## tetragonal NaS3SiSr3 in P-42m
r²SCAN results
ΔHf: -1.82 eV per atom

## MgBeAlF7 in P213
a hybrid's calculation of manganese's light (HSE06 ΔSCF on r2SCAN+U's structure, scaled to measurement) results
photon energy of Mn(II) emission: 2.5 eV

## monoclinic RbGeCl3 (rubidium germanium chloride) in P21/m
r2SCAN+rVV10 results
ΔHf: -1.56 eV per atom

## luzonite AsCu3S4
HSEsol results
calculated band gap: 1.12 eV
experimental value: band gap = 1.2 eV